Simulation summary

PBE+D3(BJ) predicts that Nb4S3Se3Te2 (space group P3m1) has a volume of 21.2 Å³/atom.
r2SCAN meta-GGA predicts that Heusler MnCo2Si (space group Fm-3m) has a volume of 10.9 Å³/atom. As measured, MnCo2Si (Fm-3m) has a volume of 11.09 Å³/atom (diffraction).
PBE+D3(BJ) predicts that W3MoSe3Te5 (space group Pm) (-0.8% uniaxial strain along [010]) has a volume of 22.9 Å³/atom.
r2SCAN meta-GGA predicts that TaN (tantalum mononitride) (space group P6_3/mmc) has a volume of 10.6 Å³/atom. In the lab, it shows a volume of 9.89 Å³/atom (diffraction).